Ba1 Pt1 Zn3 (space group Cmc21, orthorhombic), (010) facet, 18.0 Å slab; vdW-DF-C09; computed VBM–CBM gap: 0.00 eV
Ba1 I1 Te1 (space group C2/m, monoclinic), bromine-for-iodine substitution (Br_I), 1 in every 10 substituted; HSE06; computed largest energy gap near the Fermi level: 1.707 eV; computed energy gap between occupied and unoccupied states: 1.707 eV
Ga3 In1 S1 Te3 (space group P3m1, trigonal), neutral interstitial tellurium (Te_i), 32-atom host supercell, chemical potentials taken from the elemental phases; HSE06+D3(BJ) (remark: doubtful: it includes the strain energy of another functional's geometry); defect formation enthalpy ΔHf: 1.66 eV
Cr1 Zn6 (space group I4/mmm, tetragonal); SCAN+rVV10; density of states within about 0.4 eV of the Fermi energy: 0.331 states/eV per atom; maximum local spin moment: 2.825 μ_B
Ca1 O1 S1 Zn1 (space group P63mc, hexagonal), (11-20) facet, 3.7 Å slab; HSEsol; computed VBM–CBM gap: 4.28 eV [experimental value: bulk Ca1 O1 S1 Zn1 (P63mc): band gap 4.27 eV (powder, diffuse reflectance)]
Ti6O (space group C2/m), B substituting for O, 1 in 4; r2SCAN; density of states within about 0.4 eV of the Fermi energy: 0.817 states/eV per atom
ZrSnS4 (space group P1), Ga substituting for Sn (site 1 of 2), 1 in 4; HSE06+D3(BJ); substitution energy: 1.05 eV
Hf1 Pd6 Ta1 (space group P63/mmc, hexagonal), neutral palladium-on-tantalum antisite defect (Pd_Ta), supercell size: 48 atoms; PBEsol; density of states within about 0.4 eV of the Fermi energy: 0.282 states/eV per atom
Mo4 Y1 Zr1 (space group F-43m, cubic), neutral yttrium vacancy (V_Y), 24-atom host supercell, chemical potentials taken from the elemental phases; r2SCAN; defect formation enthalpy ΔHf: 4.92 eV
wolframite-type MgMoO4 (space group P2/c), Te substituting for Mo, 25% Te; PBE0+SOC; computed largest energy gap near the Fermi level: 4.909 eV; computed energy gap between occupied and unoccupied states: 4.909 eV [experimental value: undoped MgMoO4 (C2/m): band gap 4.97 eV (single crystal, optical absorption edge)]
MnCoGa (space group I4mm), (110) surface, 6.3 Å film; HSEsol; magnetic moment per atom: 1.76 μ_B/atom
V2GaC MAX phase, chlorine-for-carbon substitution (Cl_C), 1 in every 8 substituted; r2SCAN; unit-cell parameter a: 2.961 angstrom; c-axis lattice parameter: 12.77 angstrom; mean dopant–neighbour distance over the 6 closest atoms: 2.174 angstrom; change in cell volume per atom: 2.872 %